Formula & Symmetry & experiment & Functional & Bulk modulus B [GPa] \\
\hline
La$_4$O & Pm$\bar{3}$m & - & PBEsol & 51 \\
Sc$_4$Hf$_4$Co$_3$IrCu$_4$ & P$\bar{4}$3m & - & PET-OMat-S (machine-learned potential) & 126 \\
ScZrCoZn & F$\bar{4}$3m & - & PBEsol & 124 \\
ordered Ba$_{0.5}$Ca$_{0.5}$MgBi$_2$ & Imma & - & SevenNet-0 (machine-learned potential) & 25 \\
chalcopyrite ZnSiP2 & I-42d & bulk modulus 97.5 GPa (powder) & HSE12s & 93 \\
AlSnS$_2$ & I4/mcm & - & LDA & 48 \\
CoPtNi$_5$ & R3m & - & EAM (force field) & 179 \\
InAl$_2$As$_3$ & Cc & - & PBEsol & 67 \\